DFT results

r²SCAN predicts that MnFe3Si4 (space group R3) has a ΔHf of -0.28 eV/atom.
r2SCANh predicts that Cu16Cd7Si9Se24S8 (space group Cm) (no spin) has a ΔHf of -0.53 eV/atom.
r²SCAN predicts that CaRhAgH6 (space group F-43m) has a ΔHf of -0.37 eV/atom.
r2SCAN+rVV10 gives body-centered cubic Mo a ΔHf of 0.00 eV/atom.
PBEsol predicts that ScHfN₂ (space group R-3m) has a ΔHf of -2.06 eV/atom.
r²SCAN predicts that ScSbS₃ (space group P2₁/m) has a ΔHf of -1.21 eV/atom.
r²SCAN gives Ag₂ZnIn₂S₅ (space group C222₁) a ΔHf of -0.64 eV/atom.
r²SCAN predicts that SrHf₇O₁₅ (space group P-1) has a ΔHf of -3.70 eV/atom.
HSEsol gives ordered Ag₅Sn₀.₁₂₅Si₀.₈₇₅O₄ (space group Cm) a ΔHf of -0.85 eV/atom.
r²SCAN predicts that HfZn₄ (space group Imma) has a ΔHf of -0.18 eV/atom.
r²SCAN gives Sc₃VO₆ (space group Ia-3) a ΔHf of -3.54 eV/atom.
r2SCAN+rVV10 gives Y₅Ge₃ (space group P6₃/mcm) a ΔHf of -0.95 eV/atom. In experiments on it, the formation enthalpy is -0.931 eV per atom (give or take 0.052, at 298 K).
HSE06 gives BeZn₇In₈P₈S₈ (space group P1) a ΔHf of -0.58 eV/atom.
HSE06 gives Sn₅Te₆ (space group R-3m) a ΔHf of -0.24 eV/atom.
r2SCAN0 gives Bi₁₁SnF₃₆ (space group C2) a ΔHf of -2.57 eV/atom.
r²SCAN gives Hg3BeTe4 (space group P-43m) a ΔHf of -0.23 eV/atom.